| compound | symmetry | system | method | calculated smallest valence-to-conduction band gap at the same k-point [eV] | expt. |
|---|---|---|---|---|---|
| monoclinic Al2GeSiO7 | Cm, No. 8 | (0 1 0) surface plane, t_film = 3.9 Å | r²SCAN | 1.784 | - |
| marcasite-type ruthenium diarsenide | - | - | PBEsol | 0.795 | - |
| monoclinic Nb2O5 (niobium pentoxide) | P21/m, No. 11 | nanosheet, 2 ML | HSE06@PBE | 4.885 | bulk Nb2O5 (orthorhombic, Pbam): band gap 3.5 eV |
| rhombohedral Tl2O (thallium(I) oxide) | R-3m, No. 166 | nanosheet, 3 ML | r²SCAN+D3(BJ) | 1.063 | - |
| CdZn3O4 | P3m1 | (11-20) surface, 8.4 Å film | PBE | 0.967 | CdZn3O4 (alloy, P63mc): band gap 2.46 eV (film, near-band-edge luminescence) |
| rhombohedral ZnInAlO4 | R3m, No. 160 | (11-20) surface plane, t_film = 4.9 Å | PBEsol | 1.297 | - |
| trigonal Sc2InGaO6 | P-3m1, No. 164 | - | HSE06 | 3.759 | - |
| tetragonal Ba2HfO4 | I4/mmm, No. 139 | - | HSE06@PBE | 5.244 | - |
| monoclinic PbSn2O3 | P21/m, No. 11 | - | HSE06@PBE | 2.150 | - |
| tetragonal NaZnSb (sodium zinc antimonide) | P4/nmm, No. 129 | (1 0 0) surface plane, t_film = 6.6 Å | r²SCAN | 0.412 | - |
| monoclinic BaTeO3 (barium tellurite) | P21/m, No. 11 | (0 0 1) surface plane, t_film = 13.5 Å | HSE06@PBE | 3.929 | bulk BaTeO3 (P21/m): smallest direct gap 3.8 eV (powder, diffuse reflectance) |
| HfO2 | Pca21 | (010) surface, 15.2 Å film | PBE | 3.625 | bulk HfO2 (monoclinic, P21/c): smallest direct gap 5.61 eV (powder, 300 K, diffuse reflectance) |